Simulation summary

- potassium lanthanum ruthenium oxide (KLaRuO4) [I4mm, tetragonal], +3% isotropic strain within the (001) plane: revPBE average volume per atom 15 Å3/atom
- ε-Ag3Sn [Pmmn, orthorhombic], +2.4% isotropic strain within the (010) plane: GGA-PBEsol calculated energy band gap 0.0 eV [experiment: unstrained Ag3Sn (Pmmn): band gap 0 eV (a metal, no gap)]
- magnesium zinc selenide (Mg3ZnSe4) [Cmmm, orthorhombic]: LDA+U calculated Eg^dir 0.614 eV
- Sn3SiGe4 [P3m1, trigonal], +3% strain applied along the [0001] axis: GFN1-xTB (tight binding) average volume per atom 27 Å3/atom
- B2NP [Cm, monoclinic], +2.4% strain applied along the [001] axis: HSE calculated energy band gap 0.0 eV
- hafnium vanadium oxide (HfVO4) [Pc, monoclinic], -2% isotropic strain within the (001) plane: GGA-PBEsol average volume per atom 10 Å3/atom
- Ti4C3N [Pm-3m, cubic]: PET-MAD-S 1.6 (machine-learned potential) incompressibility 255 GPa
- SnSiO4 [C222_1, orthorhombic]: LAK (remark: doubtful: it includes the strain energy of another functional's geometry) enthalpy of formation -2.3 eV per atom
- magnesium cadmium zinc oxide (MgCdZn2O4) [C2, monoclinic], C2 site ordering: r²SCAN electron band mass 0.24 m_0
- intermetallic Co2HfPt2 [I4/mmm, tetragonal]: MACE-MPA-0 (machine-learned potential) enthalpy of formation -0.4 eV per atom
- MgZn3Cd2O6 [Cm], +1% biaxial strain in the (100) plane: SevenNet-l3i5 (machine-learned potential) strain energy 1.157 meV/atom, mean biaxial stress (tension positive) 1.346 GPa
- P4S5 [P21/m], +0.75% uniaxial strain along [001]: PET-OMAD-S+D3(BJ) (machine-learned potential) average volume per atom 20 Å3/atom [experiment: unstrained P4S5 (P21/m): volume 23.20 Å³/atom (diffraction)]
- tantalum niobium nitride (TaNb5N6) [Cm, monoclinic]: PET-MAD-S 1.6 (machine-learned potential) average volume per atom 11 Å3/atom
- Ba2CdSnH8 [P4mm], -1% biaxial strain in the (001) plane: PBE+D3(BJ) strain perpendicular to the (001) plane 0.989 %
- GaIn4N5 [R3m]: PET-OMat-S (machine-learned potential) average volume per atom 15 Å3/atom
- aluminum gallium antimonide (AlGaSb2) [P3m1, trigonal]: GGA-PBEsol density ρ 4.878 g/cm^3, avg. NN distance rNN 2.656 Å, unit-cell edge length a 4.330 Å, c-axis lattice parameter 7.134 Å, ⟨d⟩ from the Sb site to its 4 NNs 2.659 Å
- scandium copper gallium oxide (ScCu2GaO4) [P312, trigonal]: GGA-PBEsol average volume per atom 12 Å3/atom
- WMoGe2Si2 [Cm, monoclinic], -2% isotropic strain within the (001) plane: GGA-PBEsol maximum first-shell bond length around tungsten 2.713 Å, strain perpendicular to the (001) plane 0.738 %
- Ta2Nb3N5 [Cm], +2% biaxial strain in the (001) plane: GGA-PBE average volume per atom 11 Å3/atom
- MnFePd3Ni3 [P2/m]: MACE-MPA-0 (machine-learned potential) (remark: without LO-TO splitting) maximum zone-center phonon frequency (no LO-TO splitting) 241 1/cm
- SbVTe4, atomically thin sheet, uniaxial strain εyy = +1.5%, y in-plane and ⊥ shortest lattice vector: GGA-PBEsol density of states within about 0.2 eV of the Fermi energy 0.513 states/eV per atom, spin polarization near EF 37.67 %, maximum local spin moment 1.190 μB
- scandium gallium nitride (ScGaN2) [Fd-3m, cubic]: GGA-PBE (remark: doubtful: it includes the strain energy of another functional's geometry) relative energy vs. P4/mmm ordering -41.89 meV/atom
- tetragonal CaTiO3 [I4/mcm]: DFT-LDA average volume per atom 11 Å3/atom [experiment: volume 11.76 Å³/atom (298 K, diffraction)]
- Bi2Sb2Se3Te3 [Pm, monoclinic], shear strain of +4.5% between the [100] and [010] directions: PET-OMAD-S+D3(BJ) (machine-learned potential) strain energy 4.643 meV/atom, τ 1.159 GPa